DFT results

## tetragonal ScPd$_5$As (P4/mmm), silicon substitutional on arsenic, 1 in 4
HSE06 hybrid DFT results
density of states N(E) averaged over approximately E$_F$ ± 0.4 eV: 0.172 states/eV per atom

## MoSi2-type Ti2Pd (I4/mmm), Pt substituting for Pd, 20% Pt
PBEsol+SOC results
density of states N(E) averaged over approximately E$_F$ ± 0.4 eV: 0.776 states/eV per atom

## MgCuP (P63mc)
DFT (PBEsol) results
Debye temperature from elastic wave velocities: 425.2 K

## hexagonal VNbCSn (P$\bar{6}$m2), neutral vanadium vacancy, 32-atom cell
rev-vdW-DF2 results
density of states N(E) averaged over approximately E$_F$ ± 0.4 eV: 0.637 states/eV per atom

## orthorhombic CN (Pnnm), gallium substitutional on carbon, 1 in 32
GW (G0W0@r²SCAN) results
calculated largest gap near E$_F$: 3.247 eV
calculated occupied-unoccupied gap: 1.207 eV

## B2 YAl
HSEsol results
density of states N(E) averaged over approximately E$_F$ ± 0.2 eV: 0.279 states/eV per atom
average v$_F$: 7.307 10⁵ m/s

## ZrPd6Au2 (C2/m), neutral Pd vacancy (next to 3 Au and 9 Pd), 36-atom cell
r²SCAN+SOC results
density of states N(E) averaged over approximately E$_F$ ± 0.4 eV: 0.516 states/eV per atom

## Mg2TiGa (P4/mmm), Ta substituting for Ti, 1 in 8
PET-OMat-S (machine-learned potential) results
substitution energy E$_{sub}$: 0.85 eV

## YInGaN3 (P21), (001) surface, 10.6 Å film
SCAN+rVV10 results
ionisation energy: 3.87 eV

## monoclinic Sn$_4$Ge$_6$S$_2$Te$_7$Se (Pm)
DFT (PBEsol) results
remark: doubtful: the gap is so narrow that the bands may be crossed or inverted
calculated energy band gap: 0.07 eV

## tetragonal TaAsO$_5$ (100) surface (P4/n), 6.6 Å film
r2SCAN meta-GGA results
electron affinity χ: 5.27 eV

## trigonal Ba$_2$SrZr$_2$PbO$_9$ (P$\bar{3}$m1)
mBEEF results
V/N: 15.0 Å3/atom

## Cu<sub>2</sub>CeSi<sub>2</sub> (I4/mmm, no. 139), (100)-oriented surface, 6.0 Å thick
r2SCAN meta-GGA results
electron work function: 4.00 eV

## tetragonal LaVO4 (I41/amd), H substituting for O, 12.5% H
HSE06 hybrid DFT results
calculated largest gap near E$_F$: 2.724 eV
calculated occupied-unoccupied gap: 2.724 eV
cell spin magnetic moment: 1 Bohr magnetons
largest atomic spin magnetic moment: 0.751 Bohr magnetons
measured: undoped LaVO4 (monoclinic monazite, P21/c): band gap 3.5 eV (powder)

## LaCu2P2 (I4/mmm), (100) surface, 7.7 Å film
DFT-LDA results
electron work function: 4.42 eV

## Pb5SSe4 (P-1)
r2SCAN meta-GGA results
V/N: 28.9 Å3/atom

## trigonal Fe$_2$Co$_3$Ge (P$\bar{3}$m1)
PET-OMat-S (machine-learned potential) results
E$_{form}$: -0.13 eV/atom

## monoclinic TaW$_2$MoAs$_6$ (Cm), neutral tantalum-on-tungsten antisite (6-fold site), 30-atom cell, from the pure elements
HSE06 hybrid DFT results
remark: doubtful: it includes the strain energy of another functional's geometry
E$_f$: -0.70 eV

## orthorhombic PBr$_5$ (phosphorus pentabromide) (Pbcm), (010)-oriented surface, 8.8 Å film
MS0 results
electron affinity χ: 3.96 eV

## Fe2Si (P-3m1), (11-20) surface, 3.9 Å film
r2SCAN meta-GGA results
total magnetic moment per atom: 1.63 μB/atom

## monoclinic Mo$_2$S$_2$SeTe (Pm), isolated sheet, 3 layers
rVV10 results
remark: doubtful
electron affinity χ: 3.96 eV

## tetragonal PdAu$_3$Cu$_4$Sn$_4$ (I4mm)
r2SCAN meta-GGA results
calculated energy band gap: 0.00 eV

## triclinic Y$_9$ZrIn$_6$ (P1), far pair
DFT (PBEsol) results
density of states N(E) averaged over approximately E$_F$ ± 0.4 eV: 1.015 states/eV per atom
pair interaction energy E$_{int}$ (negative values indicate attraction): 0.664 eV

## Ti5Ge (Cmmm), (100) surface, 3.9 Å film
r²SCAN+SOC results
density of states N(E) averaged over approximately E$_F$ ± 0.2 eV: 1.326 states/eV per atom

## Cs2CeI5Br (Cm, No. 8)
DFT (PBEsol) results
remark: doubtful
m$_h$* (harmonic average over directions): 0.991 m_e

## monoclinic Ba$_5$Mg$_4$In$_4$ (C2/m)
OFR2 results
calculated energy band gap: 0.00 eV

## orthorhombic Pd$_3$CuGa$_2$ (Ibam)
DFT (PBEsol) results
V/N: 14.3 Å3/atom

## Cu2ZnSnSe2Te2 (Fmm2)
r2SCAN meta-GGA results
V/N: 25.9 Å3/atom

## K2NaNbO4 (I-4), (100) surface, 11.4 Å film
DFT (PBEsol) results
surface energy γ: 0.38 J/m2

## hexagonal RuIr$_3$ (0001) surface (P6$_3$/mmc), 10.9 Å film
MACE-MPA-0 (machine-learned potential) results
surface energy γ: 2.42 J/m2

## trigonal InAl$_3$N$_2$P$_2$ (P3m1), gallium substitutional on aluminum (site 2 of 3), 1 in 12
LAK results
density of states N(E) averaged over approximately E$_F$ ± 0.4 eV: 0.069 states/eV per atom

## Ba$_2$Au$_5$Ga, (100) thin film, about 10 Å thick (on the ordered crystal's own axes), with Ag for the outermost Au
TM results
electron work function: 3.53 eV